| formula | space group | case | measured | functional | volume [Å³/atom] |
|---|---|---|---|---|---|
| tellurium(IV) iodide | I41/amd, tetragonal | -2.4% equibiaxial strain in (001) | - | r²SCAN+D3(BJ) | 41.4 |
| Zr3CN2 | P-3m1, trigonal | - | - | r²SCAN | 12.4 |
| Pb3Cd2Se5 | R-3m | - | - | GGA-PBEsol | 25.8 |
| FeCo3N | Pm-3m | +1.2% uniaxial strain along [110] | - | GGA-PBEsol | 10.1 |
| AgAl2S4 | P-42m, tetragonal | - | - | GGA-PBEsol | 21.2 |
| Cu2NiSn | P4/mmm, tetragonal | - | Cu2NiSn (Fm-3m): volume 13.26 Å³/atom (diffraction) | WC | 13.3 |
| Zn4CdS3Se2 | R3m, rhombohedral | - | - | GGA-PBEsol | 17.6 |
| GeSb2Se2Te2 | R-3m, rhombohedral | - | - | r²SCAN | 26.8 |